{"compound": "cubic tripotassium antimonide", "method": "HSE06", "calculated smallest direct gap [eV]": 1.361, "observed": "band gap 1.4 eV (cubic, p-type photocathode)"}
{"compound": "LiPdAl2", "space_group": "No. 225", "method": "PET-OMAD-S (machine-learned potential)", "bulk modulus [GPa]": 103}
{"compound": "H2CdO2", "space_group": "No. 164", "system": "(0001) in-plane biaxial strain of -2.4%", "method": "r2SCAN0", "calculated band gap [eV]": 4.47, "observed": "H2CdO2 (P-3m1): band gap 4.45 eV (nanostructure, 40 nm, optical absorption)"}
{"compound": "LiGa2", "space_group": "No. 225", "method": "PBE", "remark": "without LO-TO splitting", "highest zone-center phonon frequency [cm⁻¹]": 396}